ordered W<sub>0.5</sub>Mo<sub>0.5</sub>SSe in Cm | PBE | calculated energy gap 0.75 eV [expt.: W0.5Mo0.5SSe (alloy, P63/mmc): optical gap 1.74 eV (nanostructure, UV-Vis absorbance)]
pyrargyrite silver thioantimonite in R3c | HSE06@PBE | calculated energy gap 1.22 eV [expt.: band gap 1.77 eV (single crystal, thermal gap from intrinsic conductivity, conductivity vs temperature)]
HfTi2N3 in P-3m1, +1.6% biaxial strain in the (11-20) plane | LDA (VWN) | calculated energy gap 0.00 eV
fcc Sb in Fm-3m | PW91+SOC | calculated energy gap 0.00 eV [expt.: Sb (amorphous): band gap 0.1 eV]
palladium nickel silicide (PdNi<sub>3</sub>Si<sub>4</sub>) in Pm, biaxially strained by +1.5% in the (001) plane, cell otherwise fixed | r2SCAN | calculated energy gap 0.00 eV
Al<sub>3</sub>PAs<sub>2</sub> in P3m1 | HSE06@PBE | calculated energy gap 2.05 eV
ZrSn3Se8 in P-3m1, +1.5% biaxial strain in the (0001) plane, other dimensions held | PBE0@PBE | calculated energy gap 1.47 eV
TiGeSi<sub>2</sub>N<sub>4</sub>O<sub>2</sub> in P1 | GLLB-SC | calculated energy gap 4.49 eV
open-framework silicon (Si24) | GLLB-SC | calculated energy gap 0.99 eV [expt.: band gap 1.29 eV (powder, optical absorption edge)]
ordered Ga<sub>0.5</sub>Al<sub>0.5</sub>As<sub>0.5</sub>Sb<sub>0.5</sub> in P3m1 | PBE+D4 | calculated energy gap 0.29 eV
ordered MoSSe<sub>0.5</sub>Te<sub>0.5</sub> in P3m1, uniaxial strain ε = +2% along [11-20] | SCAN | calculated energy gap 0.21 eV
Al<sub>3</sub>P<sub>3</sub>N<sub>8</sub> in P-6, in the unit cell of Al<sub>3</sub>V<sub>3</sub>N<sub>8</sub> | r2SCAN | calculated energy gap 0.00 eV
zinc-blende beryllium selenide, uniaxial strain ε = -1% along [110] | GW (G₀W₀@PBEsol) | calculated energy gap 3.54 eV [expt.: unstrained BeSe (F-43m): band gap 4.2 eV]
Ga2AlAs3 in I-4m2, +2% biaxial strain in the (001) plane | HSE06@PBE | calculated energy gap 0.99 eV
Sc2NiFeO6 in R3 | rev-vdW-DF2+U | calculated energy gap 0.00 eV
AuBNBr in P3m1, on the lattice of AuBNCl | vdW-DF-cx | calculated energy gap 0.00 eV